crystal & symmetry & system & measured & theory & result \\
\hline
fluorite CeO2 & - & -1% biaxial strain in the (001) plane & - & PBEsol & strain-induced change in total energy 3.674 meV atom⁻¹; average in-plane stress (σ_xx + σ_yy)/2 (tensile > 0) -4.114 GPa \\
rutile IrO2 & - & at 3 GPa & IrO2 (P42/mnm) at ambient pressure: density 11.7 g/cm³; IrO2 (rutile, P42/mnm) at ambient pressure: a = 4.499, c = 3.153 Å (300 K, synchrotron powder XRD) & PBEsol & lattice parameter a 4.466 angstrom; unit-cell parameter c 3.159 angstrom; density 11.82 g/cc; average distance from each atom to its closest neighbor 1.952 angstrom; min. O–1NN distance 1.952 angstrom; longest O bond length in the first coordination shell 1.988 angstrom \\
fluorite-type PtGa2 & - & - & - & PBEsol & electronic density of states near the Fermi level (within about 0.2 eV) 0.378 states/eV per atom; mean magnitude of the group velocity on the Fermi surface 10.62 10⁵ m/s; orientationally averaged unscreened plasma frequency 8.259 eV; (ρλ)_avg over directions 8.075 10⁻¹⁶ Ω m² \\
cubic Cu3 Ni1 & Pm-3m, No. 221 & on the lattice of PtCu3 & - & vdW-DF-cx & maximum atom-resolved spin moment 0.000 μB \\
Hf2VN3 & P-3m1 & - & - & PET-MAD-S 1.6 (machine-learned potential) & elastic tensor component C44 182.1 GPa; ν_VRH 0.261; v_L (polycrystal) 6.109 km s⁻¹; v_t (polycrystal) 3.476 km s⁻¹; elastic Debye temperature θ_D 522.5 K \\
trigonal Be1 Se1 Te1 Zn1 & P3m1, No. 156 & -1% biaxial strain in the (0001) plane & - & PBEsol & atomic volume 22 Å³ per atom \\
fcc K & - & - & K (bcc, Im-3m): bulk modulus 3.3 GPa & PBEsol & bulk elastic modulus 4 GPa \\
fluorite-type PtSn2 & Fm-3m & +1.5% uniaxial strain along [111] & unstrained PtSn2 (Fm-3m): volume 22.25 Å³/atom (diffraction) & MACE-MPA-0 (machine-learned potential) & atomic volume 24 Å³ per atom \\
cubic Cd1 Hg3 S4 & P-43m, No. 215 & - & - & PET-OMAD-S (machine-learned potential) & bulk elastic modulus 59 GPa \\
TiAgAl2 & P4/mmm & - & - & PET-MAD-S 1.6 (machine-learned potential) & atomic volume 16 Å³ per atom \\
cubic Na & Im-3m, No. 229 & - & volume 39.49 Å³/atom (293 K, diffraction) & optB88-vdW & atomic volume 36 Å³ per atom \\
tetragonal Hf2 Ir1 & I4/mcm, No. 140 & - & - & r2SCAN & density 15.32 g/cc; average distance from each atom to its closest neighbor 2.776 angstrom; lattice parameter a 6.439 angstrom; unit-cell parameter c 5.741 angstrom; average Hf-site bond length (15 nearest neighbors) 3.247 angstrom \\